{"compound": "elemental selenium (Se)", "space_group": "P3_121", "system": "(0001) in-plane biaxial strain of -2.25%", "method": "r2SCAN+D3(BJ)", "remark": "doubtful: it relaxed to a cell whose proportions differ from the given one's by over 8%", "cell volume per atom [Å³ per atom]": 26.0, "experiment": "unstrained Se (P3221): volume = 27.10 Å³/atom (diffraction)"}
{"compound": "ordered Ge1.5Si1.5N4", "space_group": "R-3m", "system": "under uniaxial strain of -1.2% in the [0001] direction", "method": "PET-OMAD-S (machine-learned potential)", "cell volume per atom [Å³ per atom]": 9.0}
{"compound": "monoclinic ZrO2", "space_group": "P21/c", "system": "-1.2% uniaxial strain along [100]", "method": "rigid-ion Morse (force field)", "energy relative to the unstrained structure [meV/atom]": 1.381, "uniaxial stress (tension positive) [GPa]": -3.115}
{"compound": "ordered W0.5Mo0.5O3", "system": "nanosheet, uniaxial strain of +0.5% parallel to the shortest primitive vector", "method": "rev-vdW-DF2", "hole effective mass (harmonic mean over directions) [m_e]": 1.142, "energy relative to the unstrained structure [meV/atom]": 0.252, "uniaxial membrane stress (negative in compression) [N/m]": 0.910}